Computed values

According to r2SCAN, WBeB in P6$_{3}$/mmc has an E$_{f}$ of -0.28 eV atom⁻¹.
At the HSE06+D3 level, PdGeS3 in Pmma shows an E$_{f}$ of -0.45 eV atom⁻¹.
At the r2SCAN level, ScCrB$_{4}$ in P6/mmm shows an E$_{f}$ of -0.65 eV atom⁻¹.
According to r2SCAN, Ba3GaN3 in P63/m has an E$_{f}$ of -0.70 eV atom⁻¹.
At the r2SCAN level, scheelite-type SrMoO4 in I41/a shows an E$_{f}$ of -2.77 eV atom⁻¹. In experiments on it, the formation enthalpy is -1549 kJ/mol (298 K, Kubaschewski's thermochemical tables).
According to r2SCAN+rVV10, KSbTe$_{2}$ in Fdd2 has an E$_{f}$ of -0.57 eV atom⁻¹.
At the r2SCAN+rVV10 level, BaSrNH in R3m shows an E$_{f}$ of -0.72 eV atom⁻¹.
According to r2SCAN, Li4SiS4 in Pnma has an E$_{f}$ of -1.34 eV atom⁻¹.
At the vdW-DF3-opt2 level, KF$_{5}$ in Fmm2 shows an E$_{f}$ of -1.09 eV atom⁻¹.
At the PBEsol level, CaMg4Pb2Ge in P4/mmm shows an E$_{f}$ of -0.23 eV atom⁻¹.
At the r2SCAN level, Sr2GaO3Cl in P4/nmm shows an E$_{f}$ of -2.74 eV atom⁻¹.
According to r2SCAN+rVV10, RaBiO2Br in Cmcm has an E$_{f}$ of -2.13 eV atom⁻¹.